1. Ge₃Te₂Se (No. 164), (101̄1) slab: r2SCAN+rVV10 (remark: perhaps lowered by a distortion) surface energy 0.37 J/m²
2. dimorphite (tetraarsenic trisulfide): r2SCAN+rVV10 magnetic moment 0.00 μB per atom
3. KBaBi (Pnma), temperature: 600, bands: hse06, carriers: electrons, doping: 19: r2SCAN's bands fitted to HSE06's (with spin-orbit coupling) band gap of the bands used, in HSE06 with spin-orbit coupling 0.63 eV
4. Ti5C4H (C2/m): r2SCAN meta-GGA shear modulus 164 GPa, Young's modulus 393 GPa
5. CoBe₂CuO₄ (No. 166), temperature: 300: r2SCAN+U lattice thermal conductivity along c at 300 K by the Boltzmann equation in r2SCAN+U 65.69 W/(m K)
6. O'3-sodium nickel dioxide (No. 12): r2SCAN+U magnetic moment 0.00 μB per atom
7. rutile germanium(IV) oxide (No. 136): B3LYP volume 9.5 Å³ per atom; vs lab value: volume 9.23 Å³/atom (diffraction)
8. CsPbSb (P63mc), temperature: 600, bands: hse06, carriers: holes, doping: 19: perturbation theory (r2SCAN) electronic permittivity, as AMSET was given it 11.0